First-principles data

HfV2SSe5 (P3m1) / DFT-LDA / magnetic moment: 0.2 μB/atom
Heusler Co2MnGa (Fm-3m), -0.8% uniaxial strain along [110] / LDA+SOC / magnetic moment: 1.0 μB/atom [lab value: unstrained Co2MnGa (cubic Heusler, Fm-3m): saturation moment per atom 1.01 μB]
Co4NbRh (F-43m) / OFR2 / magnetic moment: 1.0 μB/atom
CoPt (Pmma) / HISS (remark: not the ground state) / magnetic moment: 0.0 μB/atom [lab value: CoPt (tetragonal, P4/mmm): saturation moment per atom 1.18 μB]
D03 Fe3Ge, [111] axis strained uniaxially by -2.4% / hybrid DFT (HSE06) / magnetic moment: 2.1 μB/atom [lab value: unstrained Fe3Ge (Fm-3m): saturation moment per atom 1.323 μB (saturation magnetisation)]
IrMnNiPt (Pmmm), lattice parameters set to VNiIrPt values / HISS / magnetic moment: 1.6 μB/atom
CoNiAgIr (Pmm2) / MS-B86bl / magnetic moment: 0.8 μB/atom
S5TeV2Zr (P3m1) / HSE06+D3(BJ) / magnetic moment: 0.2 μB/atom
CrNi2 (P63/mmc), lattice parameters set to CrRh2 values / DFT-LDA / magnetic moment: 0.0 μB/atom
MnCoF6 (R-3) / hybrid DFT (HSE06) (remark: not the ground state) / magnetic moment: 0.8 μB/atom
Br2F4MoRb2 (I4/mmm) / hybrid DFT (HSE06) / magnetic moment: 0.2 μB/atom
Ag2CoNi3 (P2/m), lattice parameters set to CoNi3Cu2 values / PBEsol+SOC / magnetic moment: 0.5 μB/atom
Co3Ga4Mn (P4/mmm) / hybrid DFT (HSE06) / magnetic moment: 0.9 μB/atom
CrNi5 (F-43m) / DFT (PBEsol) (remark: not the ground state) / magnetic moment: 0.2 μB/atom
Li3TbBi2 (P-3m1) / DFT (PBEsol) / magnetic moment: 1.0 μB/atom
Ba2HoO6Sb (Fm-3m), -4.5% (001) biaxial strain / DFT (r2SCAN) (remark: not the ground state) / magnetic moment: 0.4 μB/atom
AlCo3 (Fm-3m) / DFT (r2SCAN) / magnetic moment: 1.2 μB/atom
CrNTi2 (R-3m), lattice parameters set to Zr2CrN values / hybrid DFT (HSE06) / magnetic moment: 1.2 μB/atom
Gd3InO (P-4m2) / DFT (PBEsol) / magnetic moment: 0.0 μB/atom
CLiNiRh2 (P4/mmm), lattice parameters set to MgRh2NiC values / DFT-LDA / magnetic moment: 0.0 μB/atom
Ni2Si2Ti (P4/mbm), lattice parameters set to MoNi2Si2 values / DFT-LDA (remark: doubtful) / magnetic moment: 0.0 μB/atom
Cu3Ti4W (P4/mmm), lattice parameters set to Ti4WZn3 values / DFT (PBEsol) / magnetic moment: 0.2 μB/atom
AlCo3Pt2 (P2/m) / DFT (PBEsol) / magnetic moment: 0.7 μB/atom
L21 Co2GeMn, -4.5% (001) biaxial strain / r²SCAN+SOC / magnetic moment: 1.3 μB/atom [lab value: unstrained Co2GeMn (Fm-3m): saturation moment per atom 1.278 μB (saturation magnetisation)]
CrMn2ReTa2 (C2/m) / AM05 / magnetic moment: 0.4 μB/atom
VAg4 (C2/m) / hybrid DFT (HSE06) / magnetic moment: 0.0 μB/atom
YBaCuFeO5 (P4mm) / hybrid DFT (HSE06) (remark: not the ground state) / magnetic moment: 0.7 μB/atom
Ta5Fe (P4/mmm) / mBEEF / magnetic moment: 0.1 μB/atom
FeKO3 (R3) / DFT (r2SCAN) / magnetic moment: 0.0 μB/atom
MoTe4V (P-6m2), [1-100] axis strained uniaxially by -4.5% / B3LYP / magnetic moment: 0.2 μB/atom
ErPPt (F-43m) / WC / magnetic moment: 0.9 μB/atom
CrN (I4/mmm) / DFT (r2SCAN) / magnetic moment: 0.0 μB/atom